LDA run on 1T-HfS2 in P-3m1, +1% biaxial strain in the (0001) plane (remark: without LO-TO splitting) finished: ω_max(Γ) = 329 cm^-1 [expt.: unstrained HfS2 (P-3m1): highest zone-centre phonon = 338 cm⁻¹ (Raman at room temperature)]
MACE-MPA-0 (machine-learned potential) run on trigonal ordered Mg0.5Zn0.5O in P3m1, +3% shear, axes [1-100] and [11-20] (remark: without LO-TO splitting) finished: ω_max(Γ) = 507 cm^-1
EAM (force field) run on Co2CuAg in P3m1 (remark: without LO-TO splitting) finished: ω_max(Γ) = 285 cm^-1
MEAM (force field) run on L10 iron platinum in P4/mmm, (001) biaxial strain, ε = +1.6% (remark: without LO-TO splitting) finished: ω_max(Γ) = 232 cm^-1